Crystal  Space group  System  Theory  Remark  Result  experiment
PdSe  #135  -  rev-vdW-DF2  -  lattice constant a 11.709 Å; lattice constant c 7.062 Å  a = 11.565, c = 6.998 Å
zinc-blende GaN  F-43m  -  HSE06+D3  without LO-TO splitting  highest zone-center phonon 568 cm⁻¹  highest zone-centre phonon = 552 cm⁻¹
tolbachite (CuCl$_{2}$)  -  -  PBE0  -  computed least direct gap 3.82 eV  -
CdSiP$_{2}$  #122  -  r2SCAN+D4  the highest of several in any direction  LO phonon at Γ 510 cm⁻¹  -
green phase BaY$_{2}$CuO$_{5}$  -  -  HSE06+D3  in its own antiferromagnetic order  magnetic moment 0.0 μB per atom  -
ZnMn2O4  I41/amd  -  revPBE  in its own antiferromagnetic order  magnetic moment 0.0 μB per atom  -
orthorhombic SmCrO$_{3}$  -  -  r2SCAN+D3  -  volume 11 Å³ per atom  SmCrO3 (Pm-3m): volume = 11.50 Å³/atom (diffraction)
α-Ti$_{3}$SiC$_{2}$  -  -  PBE+D3  -  longitudinal speed of sound 9.31 km/s; transverse speed of sound 5.74 km/s; Debye temperature 830 K  longitudinal speed of sound = 9100 m/s (312 MAX phase), transverse speed of sound = 5570 m/s (312 MAX phase), Debye temperature = 784 K (polycrystal, from elastic constants, ultrasonic pulse-echo)
Sr$_{4}$V$_{2}$O$_{4}$(Se$_{2}$O$_{5}$)(SeO$_{3}$)$_{4}$  #43  on the r2SCAN structure  DD-RSH-CAM with spin-orbit coupling  -  computed least direct gap 5.95 eV  band gap = 2.66 eV (powder, UV-vis diffuse reflectance)
pyrite-type RhSe2  Pa-3  -  vdW-DF-cx  -  volume 18 Å³ per atom  volume = 17.84 Å³/atom (diffraction)
FeSb2O4  P42/mbc  -  PBEsol  without LO-TO splitting  highest zone-center phonon 659 cm⁻¹  highest zone-centre phonon = 709 cm⁻¹ (polarised Raman)
pyrochlore Nd$_{2}$Zr$_{2}$O$_{7}$  -  -  revTPSS  -  longitudinal speed of sound 6.75 km/s; transverse speed of sound 3.77 km/s; Debye temperature 519 K  Debye temperature = 514 K (pyrochlore, powder, calorimetric, heat capacity)